{"compound": "tetragonal Al5CuTa2", "space_group": "P4/mmm", "method": "HSE03", "density of states within about 0.4 eV of the Fermi energy [states/eV per atom]": 0.400}
{"compound": "rhombohedral indium gallium zinc oxide", "space_group": "R3m", "system": "Na_Ga center, on 1 of 4 sublattice sites", "method": "PBEsol", "total magnetic moment per cell [Bohr magnetons]": 2, "maximum atom-resolved spin moment [Bohr magnetons]": 0.251}
{"compound": "GaAl3As2Sb2", "space_group": "P-4m2", "system": "Si substituting for Ga, 1 in 4", "method": "r²SCAN", "ΔE_sub [eV]": 1.7}
{"compound": "W8Ta2Ti", "system": "film, in (001) orientation,, ≈14-Å-thick layer with the outermost W substituted by Nb, indices in the ordered crystal's lattice basis", "method": "WC", "electron work function [eV]": 3.2}
{"compound": "tetragonal NbZr2Si2", "space_group": "P4/mbm", "system": "W_Nb center, on 1 of 6 sublattice sites", "method": "r²SCAN", "lattice parameter along the a axis [Å]": 6.850, "cell parameter along the c axis [Å]": 3.756, "average distance from the dopant site to its 4 nearest neighbors [Å]": 2.689, "ΔV/V (per-atom volumes) [%]": -0.705}
{"compound": "rhombohedral SrB2PbO6", "space_group": "R-3", "method": "vdW-DF-cx", "calculated maximum bandgap in the neighbourhood of the Fermi energy [eV]": 3.231, "calculated HOMO-LUMO energy gap ΔEHL [eV]": 2.100}
{"compound": "monoclinic V2TiBaO8", "space_group": "C2/m", "system": "neutral vanadium-on-Ti antisite, supercell size: 48 atoms", "method": "r²SCAN", "calculated maximum bandgap in the neighbourhood of the Fermi energy [eV]": 1.639, "calculated HOMO-LUMO energy gap ΔEHL [eV]": 0.681}
{"compound": "rhombohedral Al2In3Sb5", "space_group": "R3m", "system": "(11-20)-oriented surface, 4.5-Å-thick slab", "method": "HSE06", "calculated VBM–CBM gap [eV]": 1.8}
{"compound": "Cd2HgSe2Te", "space_group": "P3m1", "method": "r²SCAN", "lattice parameter along the a axis [Å]": 4.447, "cell parameter along the c axis [Å]": 10.87, "calculated density [g/cc]": 6.340, "mean NN distance [Å]": 2.694, "shortest interatomic distance d_min [Å]": 2.669}
{"compound": "TeSe2", "system": "Cl_Se center in a sheet, on 1 of 24 sublattice sites", "method": "r²SCAN", "calculated maximum bandgap in the neighbourhood of the Fermi energy [eV]": 0.646, "calculated HOMO-LUMO energy gap ΔEHL [eV]": 0.000}
{"compound": "orthorhombic SnNa2Br4", "space_group": "Cmmm", "system": "Pb_Sn center, on 1 of 4 sublattice sites", "method": "PBEsol", "ΔE_sub [eV]": -0.4}
{"compound": "La2MnPt9", "space_group": "P4/mmm", "system": "neutral Pt vacancy (site 3 of 4), 24-atom cell", "method": "PBEsol", "density of states within about 0.4 eV of the Fermi energy [states/eV per atom]": 0.685, "DOS spin polarization near EF [%]": 11.74, "total magnetic moment per cell [Bohr magnetons]": 8.739, "maximum atom-resolved spin moment [Bohr magnetons]": 3.824}
{"compound": "UOSe", "space_group": "P4/nmm", "method": "PBEsol", "atomic volume [Å³/atom]": 17, "measured": "volume = 17.70 Å³/atom (diffraction)"}
{"compound": "monoclinic In2PSb", "space_group": "C2", "method": "HSE06", "lattice parameter along the a axis [Å]": 13.85, "b-axis length [Å]": 6.208, "cell parameter along the c axis [Å]": 8.814, "calculated density [g/cc]": 5.293, "mean NN distance [Å]": 2.629, "cell angle beta (conventional cell) [degrees]": 108.3}
{"compound": "cubic WV6Si", "space_group": "Pm-3", "system": "Va_Si^× center, supercell size: 32 atoms", "method": "HSE06", "density of states within about 0.4 eV of the Fermi energy [states/eV per atom]": 0.697}
{"compound": "monoclinic V2GeO6", "space_group": "C2/m", "method": "PBEsol", "atomic volume [Å³/atom]": 10}
{"compound": "cubic PtRhGe", "space_group": "F-43m", "method": "HSE06", "atomic volume [Å³/atom]": 16}
{"compound": "orthorhombic Sn2PbBaO6", "space_group": "Pmm2", "system": "K_Ba center, on 1 of 4 sublattice sites", "method": "HSE06", "remark": "doubtful", "total magnetic moment per cell [Bohr magnetons]": 1}
{"compound": "monoclinic CrV2S6", "space_group": "C2/m", "method": "r2SCAN+D3(BJ)", "density of states within about 0.2 eV of the Fermi energy [states/eV per atom]": 0.458, "DOS spin polarization near EF [%]": 84.38, "maximum atom-resolved spin moment [Bohr magnetons]": 2.587}
{"compound": "orthorhombic In3AlRu4Mg8", "space_group": "Imm2", "method": "PET-OMat-S (machine-learned potential)", "atomic volume [Å³/atom]": 19}
{"compound": "orthorhombic Ga3Ba2Si", "space_group": "Fmmm", "system": "Al_Si center, on 1 of 4 sublattice sites", "method": "vdW-DF3-opt1", "remark": "doubtful: it includes the strain energy of another functional's geometry", "ΔE_sub [eV]": 0.4}
{"compound": "Cd3HgZnS5", "space_group": "R3m", "system": "(11-20) surface, 4.1 Å film", "method": "PBEsol", "valence band maximum below the vacuum level [eV]": 5.9}
{"compound": "cubic WRb2Br6", "space_group": "Fm-3m", "system": "(111)-oriented surface, 17.9-Å-thick slab", "method": "r²SCAN", "electron work function [eV]": 4.2}
{"compound": "tetragonal Pd12Sc3Sb", "space_group": "P4/mmm", "system": "Sb_Pd^× center (site 2 of 5), 32-atom supercell, referenced to the pure elements", "method": "PET-MAD-S 1.6 (machine-learned potential)", "ΔEf [eV]": 2.1}
{"compound": "Mn5Si3-type Zr5Si3", "method": "MS-PBEl", "density of states within about 0.4 eV of the Fermi energy [states/eV per atom]": 0.493}
{"compound": "triclinic Zr2HfSe2Te4", "space_group": "P1", "system": "I_Te center (site 1 of 4), on 1 of 16 sublattice sites", "method": "rVV10", "density of states within about 0.4 eV of the Fermi energy [states/eV per atom]": 0.323}
{"compound": "orthorhombic Pd3MgO6", "space_group": "Cmmm", "system": "Na_Mg center, on 1 of 4 sublattice sites", "method": "r²SCAN", "remark": "doubtful: a missing or small moment may come from starting with too little spin, or none", "calculated maximum bandgap in the neighbourhood of the Fermi energy [eV]": 0.657}
{"compound": "monoclinic Ag4Pt3Rh4Pd", "space_group": "Cm", "method": "r²SCAN", "atomic volume [Å³/atom]": 15}
{"compound": "monoclinic rhenium dioxytrifluoride", "space_group": "P2_1/c", "system": "N_O center (site 2 of 2), on 1 of 16 sublattice sites", "method": "rVV10", "remark": "doubtful: the cell isn't fully relaxed", "total magnetic moment per cell [Bohr magnetons]": 1, "maximum atom-resolved spin moment [Bohr magnetons]": 0.454}
{"compound": "monoclinic Ir3Y", "space_group": "C2/m", "system": "(100)-oriented surface, 12.9-Å-thick slab", "method": "PBEsol", "density of states within about 0.2 eV of the Fermi energy [states/eV per atom]": 0.978}
{"compound": "tetragonal Rh2IrTi3", "space_group": "P4/mmm", "system": "vanadium on the Ti site (next to 8 Rh and 4 Ti), on 1 of 12 sublattice sites", "method": "HSE06", "remark": "doubtful", "total magnetic moment per cell [Bohr magnetons]": 3.406}
{"compound": "Rh3Sn4", "space_group": "P-1", "method": "PBEsol", "lattice parameter along the a axis [Å]": 4.085, "b-axis length [Å]": 5.384, "cell parameter along the c axis [Å]": 6.649, "calculated density [g/cc]": 9.506, "mean NN distance [Å]": 2.651, "Rh–neighbour distance averaged over the 8 closest atoms [Å]": 2.729}